DFT results

According to DFT-r2SCAN, In_Zn (site 1 of 4) in MnZn4Se5 (space group Cm, #8) (1 in 12) (remark: doubtful: the moment doesn't fit the electron count, so bands are partly filled on this k-mesh) has a net magnetic moment of the simulation cell (spin only) of 14.12 Bohr magnetons and a maximum spin magnetic moment on a single atom of 4.293 Bohr magnetons.

At the DFT-PBE level, In3Al3P3Sb2As (10-10) (space group P31m, #157) (12.6 Å film) shows a ⟨dNN⟩ of 2.506 Å, a slab thickness between the outermost nuclei of 11.88 Å and a shortest interatomic distance of 2.346 Å.

At the DFT-PBE level, a sheet of CdZnCl4 (space group P2/m) (1 layer) shows a conduction band minimum below the vacuum level of 3.74 eV.

According to DFT (LDA), neutral S_i in ordered MoS1.5Se0.5 (space group P3m1, #156) (24-atom cell) has a calculated max. energy gap near EF of 0.310 eV and a calculated energy separation between the highest filled and lowest empty states of 0.310 eV. In experiments on MoS1.5Se0.5 (alloy, P63/mmc), the optical gap is 1.79 eV (1 layer, photoluminescence).

According to DFT-PBEsol, the (100) facet of TaAs (tantalum monoarsenide) (space group I4_1md, #109) (3.4 Å film) has a conduction band minimum below the vacuum level of 4.87 eV.

At the PBE+D3(BJ) level, an isolated sheet of monoclinic diarsenic tritelluride (2 layers) shows a VBM depth below vacuum of 4.68 eV.

At the HSE06@PBE level, an isolated sheet of InS (indium(II) sulfide) (space group P6_3/mmc, #194) (3 layers) shows a calculated energy band gap of 1.85 eV. In experiments on bulk InS (orthorhombic, Pnnm), the band gap is 1.9 eV.

According to DFT-PBE, ordered SnS1.5Se0.5 (space group Imm2, #44) has a lattice parameter a of 7.497 Å, a cell length b of 7.614 Å and a c of 10.66 Å.

According to DFT-PBE, Ca2F3Cl (11-20) (space group R3m, #160) (7.8 Å film) has a ⟨dNN⟩ of 2.300 Å, a slab thickness between the outermost nuclei of 6.632 Å and a shortest interatomic distance of 2.143 Å.

According to DFT-r2SCAN, Ti2CN (space group R-3m) has a calculated energy band gap of 0.00 eV.

At the DFT (LDA) level, P_O (next to 3 Mg and 1 Zn) in ordered Mg0.5Zn0.5O (space group P3m1, #156) (1 in 18) shows a net magnetic moment of the simulation cell (spin only) of 1 Bohr magnetons and a maximum spin magnetic moment on a single atom of 0.777 Bohr magnetons.

According to DFT-r2SCAN, an isolated sheet of CdTiBr3Cl3 has a VBM depth below vacuum of 7.60 eV.

According to DFT-PBEsol, the (111) surface of Ru3Pt (space group Pm-3m) (8.8 Å film) has a surface energy γ of 2.62 J/m^2.

At the DFT-PBE level, Ta3Ga2 (100) (space group P4/mbm, #127) (3.4 Å film) shows a N(E) within ~0.2 eV of EF of 0.985 states/eV per atom.

At the PBE0@PBE level, a sheet of alpha-PbO (space group P4/nmm) (2 layers) shows a conduction band minimum below the vacuum level of 1.67 eV.

At the HSE06@PBE level, an isolated sheet of InSbSTe2 (space group R3m, #160) (3 layers) (remark: doubtful) shows a conduction band minimum below the vacuum level of 4.77 eV.

At the DFT-r2SCAN level, InAlO3 (space group Cm) shows a lattice parameter a of 12.07 Å, a cell length b of 3.135 Å and a c of 5.908 Å.

According to DFT-PBE, AgCu2Sn (space group Cmcm, #63) (remark: doubtful: it includes the strain energy of another functional's geometry) has an E_f of 0.07 eV per atom.

According to revPBE, the (100) surface of stishovite (SiO2) (space group P42/mnm) (6.3 Å film) has a VBM depth below vacuum of 8.43 eV. When SiO2 (amorphous) is measured, the ionisation energy is 9.4 eV.

According to DFT-PBEsol, the (110) surface of MnFeNi (space group I4mm) (3.4 Å film) has a net magnetization of 2.41 μB/atom.

At the WC level, a (110) slab of TiO2 (titanium(IV) oxide) (about 13 Å thick) shows a VBM depth below vacuum of 7.39 eV.

According to DFT-PBEsol, ordered HgS0.5Te0.5 (11-20) (space group P3m1, #156) (4.4 Å film) has a VBM depth below vacuum of 5.37 eV.

According to HSEsol, a (001) slab of InI (indium monoiodide) (about 12 Å thick, with Tl for the outermost In) has a calculated smallest valence-to-conduction band gap at the same k-point of 2.104 eV.

At the DFT-PBEsol level, HfTiO4 (space group I41/a) shows a ρ of 7.631 g/cm3, a ⟨dNN⟩ of 1.896 Å, a lattice parameter a of 4.940 Å and an average distance from Ti to its 4 nearest neighbors of 1.848 Å. Experimentally, HfTiO4 (Pbcn) has a density of 7.21 g/cm³.

According to PBE+D3(BJ), Sb2Se2Te (space group R3m, #160) has an average volume per atom of 27.8 Å^3/atom. Experiment gives Sb2Se2Te (R3m) a volume of 28.79 Å³/atom (diffraction).

According to DFT-PBE, CdHg2Zn3Se6 (010) (space group Cm, #8) (12.7 Å film) has a surface energy γ of 0.17 J/m^2.

At the DFT-PBEsol level, zinc-blende cadmium monoxide (110) (10.9 Å film) shows a conduction band minimum below the vacuum level of 5.29 eV.

According to DFT-PBEsol, Li2ClF (space group P4/mmm, #123) (remark: doubtful: the cell and its end members may not have kept one structure) has a formation energy referenced to the Fm-3m phases of LiF and LiCl of 174.7 meV/atom.

According to DFT-PBEsol, Cu6Zn (100) (space group C2/m, #12) (5.1 Å film) (remark: doubtful) has a N(E) within ~0.2 eV of EF of 0.317 states/eV per atom.

At the DFT-PBEsol level, Sn4S6TeSe (space group R3m) shows a bulk modulus K of 39 GPa.

According to PBE0@PBE, CdSeO4 (space group Pmn21) has a calculated energy band gap of 4.55 eV.

According to MACE-MPA-0+D3(BJ) (machine-learned potential), Be3ZnSTe3 (space group R3m, #160) has a polycrystalline shear modulus in the Voigt-Reuss-Hill approximation of 33.42 GPa, a Young's modulus (Voigt–Reuss–Hill average) of 85.57 GPa, a stiffness matrix element C11 of 109.8 GPa, a stiffness matrix element C12 of 37.62 GPa, a stiffness matrix element C13 of 39.82 GPa and a stiffness matrix element C33 of 132.5 GPa.